Calculated properties

r²SCAN gives AlPaMoO7 (R3m) a calculated band gap of 3.33 eV. the Bethe-Salpeter equation (on r2SCAN's bands) gives KLiO (Cmce, no. 64) a total oscillator strength of the first bright exciton of 0.57 per nm³, a height of the lowest singlet exciton above the lowest triplet of 74.2 meV, a best-polarised oscillator strength of the first bright exciton of 1.7 per nm³, a binding energy of the lowest singlet exciton by the Bethe-Salpeter equation of 0.744 eV, a height of the first bright exciton above the lowest singlet of 0.000 meV and a separation of the lowest singlet from the first that isn't dark of 0.000 meV. HSE06 with spin-orbit coupling gives HfS4Se2Zr (Pm, no. 6) a calculated band gap of 1.12 eV. HSE06 predicts that Li2MgS2 (P-3m1) has a calculated least direct gap of 4.89 eV, a density of 2.13 g/cm³ and an energy above competing phases of 20 meV/atom. Measurements on BP (F-43m) find a band gap of 2.0 eV (300 K). GW (G0W0 from r2SCAN) predicts that zinc-blende boron monophosphide (F-43m, no. 216) has a calculated band gap of 2.15 eV. r²SCAN gives BaGe7P12 (R-3, no. 148) a magnetic moment of 0.00 μB/atom. r2SCAN+rVV10 predicts that KNaS4Sb2 (P2/c, no. 13) has a bulk modulus of 25 GPa. PBEsol, with HSE06's band energies gives HLuSe (P63/mmc, no. 194) (carriers: holes) a hole mobility from full matrix elements, along the best axis of 330 cm²/(V s), a hole mobility in the basal plane, where the crystal is tetragonal, trigonal or hexagonal of 330 cm²/(V s), a hole mobility along c, where the crystal is tetragonal, trigonal or hexagonal of 86 cm²/(V s), a weighted hole mobility, the mobility times the density-of-states mass to the power 3/2 of 48 cm²/(V s), a momentum relaxation time of holes of 35 fs and a size of the Seebeck coefficient with 10¹⁸ holes per cm³, by that model of 330 μV/K. PBEsol gives ThTcSi (P4/nmm) a phonon-limited resistivity at 300 K along the best direction of 43.61 μΩ cm, a ratio of the highest to the lowest resistivity by direction of 1.00, a phonon-limited resistivity at 77 K by Ziman's formula of 7.92 μΩ cm, a rise of the phonon-limited resistivity with temperature at 300 K of 0.36 % per K, a Drude lifetime of the electrons at 300 K of 8.5 fs and a plasma energy in PBEsol of 3.63 eV. r2SCAN+rVV10 gives F6Pb2Sn (Pcc2, no. 27) a lowest optical vibration at Γ of 22 cm⁻¹, a highest vibration at Γ, with the longitudinal shift of 440 cm⁻¹ and a least principal static permittivity of 14.98. HSE06 gives CdLaLiSb2 (Cmc21, no. 36) a calculated band gap of 0.08 eV. r2SCAN+rVV10 predicts that BNZn (R-3m, no. 166) has a density of 4.33 g/cm³, an energy above competing phases of 60 meV/atom, a cohesive energy of 5.14 eV/atom and a states at Fermi level of 0.09 per eV per atom. r²SCAN gives AgMgPd2 (Fm-3m, no. 225) an energy above competing phases of 9 meV/atom and a states at Fermi level of 0.17 per eV per atom. r2SCAN+rVV10 predicts that Bi2Li2Ra (P4/nmm, no. 129) has a formation energy of -0.79 eV/atom. r²SCAN gives Li2O6TeZr (R3, no. 146) a density of 5.10 g/cm³, an energy above competing phases of -2 meV/atom and a cohesive energy of 5.12 eV/atom. r²SCAN gives AsInOSr (P3m1, no. 156) a formation energy of -1.65 eV/atom. r2SCAN+rVV10 gives ruthenium diselenide (RuSe2) (Pnnm, no. 58) a magnetic moment of 0.00 μB/atom. r²SCAN gives HgSe4Sn4 (I-42m, no. 121) a magnetic moment of 0.00 μB/atom. HSE06 gives zinc phosphorus triselenide (Zn2P2Se6) (R-3, no. 148) a calculated band gap of 2.17 eV. phonons alone in r2SCAN, at 300 K predicts that Nb7YZn2 (P4/mmm, no. 123) has a mean free path of electrons at 300 K in r2SCAN of 1.5 nm. r2SCAN+rVV10, averaged at 300 K predicts that LiZnPS4 (I-4) has a mean hole mass of 1.11 mₑ. DD-r2SCANH with spin-orbit coupling gives BrCl5K2 (P21/m, no. 11) a calculated band gap of 5.06 eV. r2SCAN+rVV10 predicts that H5La2 (I41/amd, no. 141) has a volume of 12.5 Å³/atom. PBEsol predicts that Ir4Mg (I4/m, no. 87) has a volume of 14.2 Å³/atom.